MACE-MPA-0 (a learned potential that was trained on PBE), at its own relaxed structure and not DFT's gives ScCl3 (space group #148) a volume of 30.0 A^3/atom. Experimentally, ScCl3 (R-3) has a volume of 26.11 Å³/atom (293 K, diffraction).

BEEF-vdW predicts that C16 Zr2Ni has a lattice parameter along the a axis of 6.522 Å and a lattice parameter c of 5.257 Å. When it is measured, a = 6.47, c = 5.24 Å (CuAl2 type, X-ray diffraction).

LAK gives xenotime YbPO4 a calculated Eg^dir of 1.19 eV.

B3LYP predicts that RbBiGeS4 (space group #14) (remark: it relaxed far from the starting structure) has a calculated Eg^dir of 3.61 eV.

r2SCAN+U+rVV10 with independent particles and HSE06's gap, where absorption reaches 1 per μm predicts that FeBr2 (space group P-3m1) (on the r2SCAN+U+rVV10 structure) (remark: by direct transitions alone, 0.16 eV above the indirect gap) has a calculated optical bandgap (Eg^opt) of 3.15 eV.

r2SCAN0 gives cubic CsSnCl3 (space group Pm-3m) a volume of 34.5 A^3/atom. In experiments on it, the volume is 33.35 Å³/atom (diffraction).

HSE06 predicts that scheelite SrWO4 (space group I41/a) has a calculated Eg^dir of 6.18 eV.

rev-vdW-DF2 gives ZnCr2Se4 (space group Fd-3m) a lattice parameter along the a axis of 10.524 Å. In experiments on it, a = 10.494 Å (spinel).

r2SCANh predicts that CuAl2O4 spinel has a volume of 9.3 A^3/atom. When it is measured, the volume is 9.40 Å³/atom (diffraction).

r2SCANh gives phenacite-type Li2MoO4 a lattice parameter along the a axis of 14.283 Å and a lattice parameter c of 9.517 Å. Experiment gives it a = 14.33, c = 9.584 Å.

BEEF-vdW gives chiolite Na5Al3F14 a heat of formation of -3.36 eV/atom. Experimentally, it has a formation enthalpy of -7580 kJ/mol (298 K, thermochemical tables).

r2SCANh gives half-Heusler TiNiSb (remark: in its own antiferromagnetic order) a net magnetic moment μ of 0.00 μB per atom.

revTPSS predicts that rutile CrO2 (space group P42/mnm) has a heat of formation of -1.93 eV/atom. As measured, it has a formation enthalpy of -598 kJ/mol (298 K).

r2SCAN with independent particles and G0W0's gap, at long wavelengths gives rock-salt BaO (space group #225) (at the r2SCAN geometry) a n of 1.88 and a linear birefringence of 0.000. When it is measured, the refractive index is 1.98 (at 589.3 nm, 293 K).

r2SCAN0 predicts that inverse spinel NiFe2O4 (space group Imma) (remark: without LO-TO splitting) has a maximum zone-center phonon frequency (no LO-TO splitting) of 748 cm-1. Measurements on NiFe2O4 (spinel, Fd-3m) find a highest zone-centre phonon of 700 cm⁻¹ (powder, Raman).

r2SCANh gives K2Hg3Sn2S8 (space group Aea2) a volume of 28.2 A^3/atom. Experiment gives it a volume of 27.20 Å³/atom (293 K, diffraction).